Computed values

| Formula | Space group | Case | Functional | Remark | Result | expt. |
|---|---|---|---|---|---|---|
| Na3AsSe3 | R3c | on the lattice of Ag3AsSe3 | r²SCAN | - | effective mass of electrons 0.94 m_e | - |
| Al<sub>2</sub>SrSi<sub>2</sub> | P-3m1, trigonal | ε<sub>biax</sub> = +3% in the (0001) plane, all other strains zero | PBE | - | mean distance to the closest neighbouring atom 2.726 Å; shortest Sr–neighbor distance in the first coordination shell 3.247 Å; largest Sr–ligand distance in the first coordination shell 3.247 Å | - |
| Tl<sub>2</sub>Sc<sub>3</sub>Mg<sub>3</sub> | Amm2, orthorhombic | - | LDA | - | mass density 6.035 g/cm3; mean distance to the closest neighbouring atom 3.045 Å; a-axis length 4.945 Å; b lattice parameter 6.382 Å; length of lattice vector c 10.75 Å; average distance from the Sc site to its 12 nearest neighbors 3.106 Å | - |
| TlKBr<sub>2</sub> | P-3m1, trigonal | - | PET-MAD-S 1.6 (machine-learned potential) | - | stiffness matrix element C44 11.32 GPa; Hill-averaged Poisson ratio 0.310; isotropic aggregate V<sub>P</sub> 2.389 km s⁻¹; transverse sound velocity v<sub>t</sub> of the polycrystalline aggregate 1.254 km s⁻¹; elastic-constant Debye temperature T<sub>D</sub> 125.3 K | - |
| MnFePdNi | Pmm2 | - | PBEsol | - | a-axis length 2.670 Å; b lattice parameter 3.543 Å; length of lattice vector c 5.298 Å; mass density 9.142 g/cm3; mean distance to the closest neighbouring atom 2.534 Å | - |
| Mo<sub>4</sub>Cr<sub>2</sub>NbHf | P4/mmm, tetragonal | uniaxial ε_[001] = +2%, ε<sub>⊥</sub> = 0 | r²SCAN | - | calculated band-gap energy 0.00 eV | - |
| MnFe3PdNi3 | P4mm | - | optB88-vdW | - | net spin moment 1.76 Bohr magnetons per atom | - |
| NiCo<sub>5</sub> | P2/m, monoclinic | ε<sub>biax</sub> = -1.5% in the (001) plane | PBEsol | doubtful | strain-induced change in total energy 8.236 meV atom⁻¹ | - |
| PtSb<sub>2</sub> | P-3m1, trigonal | - | r2SCAN+D3(BJ) | - | formation energy from the elements -0.36 eV atom⁻¹ | PtSb2 (Pa-3): formation enthalpy = -161 kJ/mol (at 298 K, by direct synthesis calorimetry) |
| PtBi | Pm-3m | - | r²SCAN | - | electronic density of states near the Fermi level (within about 0.2 eV) 0.382 states/eV per atom | - |
| Ga<sub>3</sub>PAsSb | P3m1, trigonal | - | PET-OMat-S (machine-learned potential) | - | softest optical mode frequency at q = 0 (negative if unstable) 44.75 1/cm | - |
| ZnMgO<sub>2</sub> | P3m1, trigonal | ε<sub>biax</sub> = -2.25% in the (0001) plane, all other strains zero | WC | - | calculated band-gap energy 1.77 eV | Mg0.5Zn0.5O (alloy): band gap = 4.5 eV (film) |
| Ru<sub>2</sub>WTa | Pmmm, orthorhombic | - | MACE-MPA-0 (machine-learned potential) | - | K<sub>0</sub> 242 GPa | - |
| Zr<sub>4</sub>HfSe<sub>10</sub> | I4/m, tetragonal | - | PBE | - | average volume per atom 24.4 Å³ per atom | - |
| Sr2CaTi2O7 | I4mm | +0.75% uniaxial strain along [001] | rigid-ion Morse (force field) | - | average volume per atom 12.8 Å³ per atom | - |
| Cu | I4/mmm, tetragonal | - | PBE | doubtful: the cell is unstable against strain in DFT | stiffness matrix element C11 122.8 GPa; stiffness matrix element C12 151.6 GPa; stiffness matrix element C13 131.1 GPa; stiffness matrix element C33 165.8 GPa; stiffness matrix element C44 86.13 GPa | - |
| BiSbSeTe<sub>2</sub> | Imm2, orthorhombic | - | PBE | doubtful: it includes the strain energy of another functional's geometry | formation energy from the elements -0.04 eV atom⁻¹ | - |
| TlTaO4 | Cmc21 | - | PBE | - | a-axis length 3.758 Å; b lattice parameter 16.42 Å; length of lattice vector c 5.587 Å; mass density 8.655 g/cm3; mean distance to the closest neighbouring atom 2.045 Å | - |
| Al<sub>4</sub>PAs<sub>3</sub> | Pmm2, orthorhombic | - | PBEsol | - | average volume per atom 22.3 Å³ per atom | - |
| GaInSc<sub>2</sub>SiO<sub>8</sub> | Cm, monoclinic | - | PBEsol | - | mass density 4.851 g/cm3; mean distance to the closest neighbouring atom 1.911 Å; a-axis length 12.02 Å; b lattice parameter 3.012 Å; length of lattice vector c 9.839 Å; lattice angle β of the conventional cell 124.2 deg | - |
| ZrTi3Si3Ge | Pm | +2.4% biaxial strain in the (001) plane | PBEsol | - | average volume per atom 16.0 Å³ per atom | - |
| AlAg | P-6m2, hexagonal | ε<sub>biax</sub> = +2% in the (0001) plane | PBEsol | - | average volume per atom 16.5 Å³ per atom | unstrained AlAg (R-3m): volume = 17.18 Å³/atom (diffraction) |
| Ti<sub>2</sub>HfSr<sub>3</sub>O<sub>9</sub> | P4/mmm, tetragonal | pressure: 7.5 GPa | PBEsol | - | average volume per atom 12.0 Å³ per atom | - |
| wurtzite CdSe | P6<sub>3</sub>mc, hexagonal | - | Stillinger-Weber (force field) | - | stiffness matrix element C44 28.94 GPa; Hill-averaged Poisson ratio 0.256; isotropic aggregate V<sub>P</sub> 4.074 km s⁻¹; transverse sound velocity v<sub>t</sub> of the polycrystalline aggregate 2.335 km s⁻¹; elastic-constant Debye temperature T<sub>D</sub> 255.3 K | C44 = 13 GPa (hexagonal, 298 K, ultrasound), Poisson's ratio = 0.37, longitudinal speed of sound = 3.86 km/s (300 K), transverse speed of sound = 1.622 km/s (polycrystal, 295 K, ultrasonic pulse-echo), Debye temperature = 181 K |